- AgCuMnO3 [Pnna]: PBE+U maximum local spin moment 3.970 Bohr magnetons
- HfO8SiZr2 [Amm2]: LAK (remark: doubtful) reciprocal of the direction-averaged inverse hole effective mass 2.216 mₑ
- AlC2Ti3 [P6_3/mmc]: PBEsol ΔH_f -0.84 eV/atom
- MgMoO6Pb2 [I4/m], -3% biaxial strain in the (001) plane: PBE strain component in the direction normal to (001) 3.514 %
- CoRuSi8Zr2 [P2/m], at 2.5 GPa: PBEsol average DOS within approximately ±0.4 eV of the Fermi level 0.353 states/eV per atom
- As2O6Pb [P-31m], on the lattice of HgAs2O6: HSE06@PBE calculated energy band gap 2.86 eV
- Li4AgI5 [I4/mmm]: WC (remark: doubtful) electron effective mass 0.83 mₑ
- pyrochlore Mn2O7Y2, spins ferromagnetic: TPSS magnetization M 0.55 μB/atom; vs lab value: Mn2O7Y2 (Fd-3m): saturation moment per atom 0.4818 μB (powder, 5 K, magnetization versus field)
- HgIn2Se4 [I-4]: r2SCAN reciprocal of the direction-averaged inverse hole effective mass 0.267 mₑ
- Lu2Sn2O7 [C2/m]: PBEsol mean atomic volume 15.4 Å³ per atom
- CdMgO3Zn [P1], P1 order with 69% unlike pairs: HSE06@PBE calculated energy band gap 2.42 eV
- ordered Mg0.5Cd0.5PbO2 [I4mm]: rVV10 ΔH_f -1.39 eV/atom
- 3R-La2Ni7, +2% biaxial strain in the (0001) plane: PBE average DOS within approximately ±0.4 eV of the Fermi level 0.966 states/eV per atom
- MnP-type GeNi, +3.38% shear strain between [100] and [010]: PBEsol mean nearest-neighbour distance 2.324 Å, distance from nickel to the closest atom in its first coordination shell 2.324 Å, maximum distance from Ni to its first-shell neighbors 2.771 Å
- O6Si2Zr [C222], +4.5% biaxial strain in the (001) plane: CHGNet 0.3.0 (machine-learned potential) elastic strain energy 16.15 meV per atom, avg. in-plane stress (+ = tension) 3.339 GPa
- ordered CdS0.25Se0.5Te0.25 [P3m1], -2% biaxial strain in the (0001) plane: PBEsol strain component in the direction normal to (0001) 1.874 %
- beta-Sn [I4_1/amd], at 3 GPa: r2SCAN mean atomic volume 26.2 Å³ per atom; vs lab value: Sn (I41/amd) at ambient pressure: volume 27.05 Å³/atom (diffraction)
- Hg3Zn3Ga2 [Amm2]: PBE (remark: doubtful: it includes the strain energy of another functional's geometry) ΔH_f 0.13 eV/atom
- AsBaHg2P [P4mm], on the lattice of BaSn2PAs: HSE06 calculated energy band gap 0.00 eV
- CrGaS2I2, sheet: PBEsol ionisation energy 5.41 eV
- Ge2NiPd [P2_1/m]: PET-OMAD-S (machine-learned potential) mean atomic volume 14.5 Å³ per atom
- Pb2SSe [R-3m], at 0.5 GPa: PBE (remark: without LO-TO splitting) highest Γ-point phonon frequency 190 1/cm
- ordered Ga0.5Al1.5O3 [R-3], -3% uniaxial strain along [0001]: CHGNet 0.3.0 (machine-learned potential) elastic strain energy 7.366 meV per atom, uniaxial stress (tension positive) -7.952 GPa
- GeO4SnZn [Pmma]: PBE (remark: doubtful: the gap is so narrow that the bands may be crossed or inverted) calculated minimum vertical band gap 0.029 eV